Within HSEsol, a (11-20)-oriented surface of rhombohedral PbCdSeTe [R3m] (slab thickness = 4.3 Å) is found to have an electron affinity χ of 3.39 eV.
MgCd2ZnTe4 [I-4] was studied in PBE0@PBE, where its calculated VBM–CBM gap equals 2.70 eV.
InAl3As4 [Amm2] was studied in HSE03, where its calculated VBM–CBM gap equals 1.70 eV.
Within DFT-PBE, a neutral C vacancy (site 3 of 3) in Hf8C5 [R-3m] (26-atom cell, C-rich) is found to have a ΔEf of 2.19 eV.
Mn substituting for Fe in LiLa2FeO6 [R-3] (1 in 4) was studied in DFT-r2SCAN, where its unit cell dimension a equals 5.459 angstrom, its c-axis length equals 13.07 angstrom, its mean dopant-site bond length (CN = 6) equals 1.859 angstrom and its change in cell volume per atom equals 0.220 %.
A neutral Zr-on-Hf antisite in HfZr2S6 [P-3m1] (36-atom cell) was studied in DFT-PBEsol, where its mean outward relaxation of the nearest neighbours around the defect equals 0.010 angstrom and its maximum host-atom displacement equals 0.016 angstrom.
Within DFT (LDA), orthorhombic HfNbO4 [Pmmn] (remark: doubtful: it includes the strain energy of another functional's geometry) is found to have a formation energy of -3.36 eV per atom.
Within DFT-PBEsol, a neutral Ge vacancy (site 1 of 6) in SiGe [Cm] (36-atom cell) is found to have a calculated energy separation between the highest filled and lowest empty states of 0.000 eV.
Within DFT-PBE, Fe_{Co} in orthorhombic CoPtSi2 [Pmc21] (substituted fraction x = 1/8) is found to have a unit cell dimension a of 3.369 angstrom, a lattice parameter b of 5.999 angstrom, a c-axis length of 5.333 angstrom, a mean dopant-site bond length (CN = 10) of 2.525 angstrom and a change in cell volume per atom of -0.029 %.
Within r²SCAN+D4, zinc blende copper(I) bromide is found to have a volume of 22.3 Å³/atom. In experiments on it, the volume is 23.09 Å³/atom (diffraction).
trigonal AlB2N3 [P3m1] was studied in DFT-PBEsol, where its volume equals 7.4 Å³/atom.
HgZnSSe [P3m1] was studied in DFT-PBEsol, where its volume equals 23.7 Å³/atom.
C_{N} (site 4 of 6) in monoclinic ordered Ga0.5Al0.5N [Cm] (substituted fraction x = 1/18) was studied in DFT-PBE, where its total magnetic moment per cell equals 0.987 μB and its largest on-site spin moment equals 0.227 μB.
Neutral V_{O} (site 5 of 7) in orthorhombic Pb4Ti2Sb2O13 [Imm2] (42-atom cell, chemical potentials of the pure elements) was studied in DFT-PBE, where its ΔEf equals 2.84 eV.
Within MS2, a (101)-oriented surface of tetragonal NaGaSe2 [I4/mcm] (slab thickness = 9.9 Å) is found to have an ionization potential (IP) of 5.60 eV.
Neutral V_{As} in tetragonal La2Co2AlAs [P4mm] (24-site supercell) was studied in DFT-PBE, where its density of electronic states g(E) within roughly 0.4 eV on either side of the Fermi level equals 0.922 states/eV per atom, its DOS spin polarization near EF equals 1.63 %, its total magnetic moment per cell equals 1.534 μB and its largest on-site spin moment equals 0.339 μB.